CuBiSCl2 (Cmcm), -1% uniaxial strain along [010] | MACE-MPA-0 (machine-learned potential) | atomic volume: 22.7 A^3/atom; vs expt.: unstrained CuBiSCl2 (Cmcm): volume = 21.81 Å³/atom (diffraction)
cubic perovskite KBiO3 (Pm-3m) | BLYP | density of states within about 0.2 eV of the Fermi energy: 0.647 states/eV per atom
NbWMo2 (Fm-3m) | DFT-PBEsol | atomic volume: 15.9 A^3/atom
CdZn2O3 (Imm2), +1.5% biaxial strain in the (001) plane, other dimensions held | PET-MAD-S 1.6 (machine-learned potential) | E(ε) − E(0): 4.879 meV atom⁻¹ | avg. in-plane stress (+ = tension): 3.857 GPa
BaAlSn (P-6m2) | DFT (r2SCAN) | Debye temperature from elastic wave velocities: 260.4 K
GeSi2N4 (Imma), -1.6% biaxial strain in the (001) plane | DFT-PBEsol | atomic volume: 8.7 A^3/atom
SnZn2O3 (I-4m2) | DFT-PBEsol | ΔEf: -1.25 eV per atom
Nb5S4 (I4/m) | r2SCAN+rVV10 | density of states within about 0.2 eV of the Fermi energy: 0.499 states/eV per atom
WTe2 (R3m) | rev-vdW-DF2 | computed direct band gap: 1.113 eV
KLaHf2O6 (Pmm2) | DFT (LDA) | D_calc: 7.871 g/cm^3 | average nearest-neighbor distance: 2.161 Å | lattice parameter a: 4.030 Å | b-axis lattice constant: 8.168 Å | cell length c: 4.044 Å | average Hf-site bond length (6 nearest neighbors): 2.041 Å
AgBiS2 (P3m1) | r2SCAN+rVV10 | computed direct band gap: 1.837 eV
In2AlN3 (P63mc) | MACE-MPA-0 (machine-learned potential) | atomic volume: 14.2 A^3/atom
Y2InGaO6 (P-6m2), +1% biaxial strain in the (0001) plane | MACE-MPA-0 (machine-learned potential) | atomic volume: 13.8 A^3/atom
Ga3P2As (Cc), -3% biaxial strain in the (001) plane | GLLB-SC (remark: doubtful) | me*: 0.36 m_0
SnSe2 (tin diselenide), isolated sheet | hybrid DFT (HSE06) | ionization potential: 6.60 eV
Hg4SiS6 (Cc) | DFT-PBEsol (remark: doubtful) | atomic volume: 23.3 A^3/atom; vs expt.: volume = 22.96 Å³/atom (diffraction)
MgSnO2 (Imma), Imm2 order | DFT (r2SCAN) | computed band-gap energy: 2.08 eV
HfMnB (P-62m) | DFT (r2SCAN) | total magnetic moment per atom: 0.59 μB/atom
In2TeSe (R3m) | PBE+D3(BJ) | c44: 9.91 GPa | Hill-averaged Poisson ratio: 0.275
SnO, sheet, +4.8% uniaxial strain along a shortest lattice vector, other dimensions held | DFT (r2SCAN) | conduction band minimum below the vacuum level: 2.37 eV
InTe (indium monotelluride) (I4/mcm) | DFT (r2SCAN) | computed direct band gap: 0.263 eV; vs expt.: band gap = 0.22 eV (polycrystal, optical absorption)
Pd2Si (palladium silicide) (P63/mmc) | DFT (LDA) | ΔEf: -0.58 eV per atom; vs expt.: Pd2Si (P-62m): formation enthalpy = -240 kJ/mol (298 K)
Ni6GaBi (Pmm2) | PET-OMat-S (machine-learned potential) | atomic volume: 12.7 A^3/atom
TaCrP8 (C2) | AM05 | atomic volume: 15.8 A^3/atom
V2O5 (vanadium pentoxide) (P-1), +3% biaxial strain in the (100) plane, other dimensions held | PBE+D3(BJ) | computed direct band gap: 1.723 eV; vs expt.: unstrained V2O5 (Pmmn): smallest direct gap = 2.3 eV (powder, diffuse reflectance)
ZrTiPtSe6 (R3), on the lattice of ZrSnPtSe6 | rev-vdW-DF2 (remark: doubtful: the gap is so narrow that the bands may be inverted) | directional harmonic mean hole mass ⟨1/mh*⟩⁻¹: 0.543 m_0
WMoS2Se2 (P-6m2), at 2 GPa | DFT (r2SCAN) | computed band-gap energy: 0.61 eV; vs expt.: WMoS2Se2 (alloy, P63/mmc): optical gap = 1.74 eV (nanostructure, UV-Vis absorbance)
lonsdaleite (carbon) (P63/mmc), at 4 GPa | rSCAN | directional harmonic mean hole mass ⟨1/mh*⟩⁻¹: 0.421 m_0; vs expt.: C (diamond, Fd-3m): hole mass = 1.1 m_e (single crystal, effective mass from Hall data, natural p-type, Hall measurements)
SnSiGe2 (P3m1), P3m1 order with 17% unlike pairs | GFN1-xTB (tight binding) | atomic volume: 25.6 A^3/atom
SrPbSbI (Pmm2), on the lattice of SrPbAsI | PBE+D3(BJ) (remark: doubtful) | one-third of the trace of the high-frequency dielectric tensor: 7.304 | directionally averaged long-wavelength refractive index: 2.703
NbN (Fm-3m) | DFT (r2SCAN) | atomic volume: 10.7 A^3/atom; vs expt.: volume = 10.50 Å³/atom (diffraction)
trigonal lithium niobate, -1.5% uniaxial strain along [11-20] | DFT-PBE | atomic volume: 10.8 A^3/atom; vs expt.: unstrained LiNbO3 (R3c): volume = 10.62 Å³/atom (293 K, diffraction)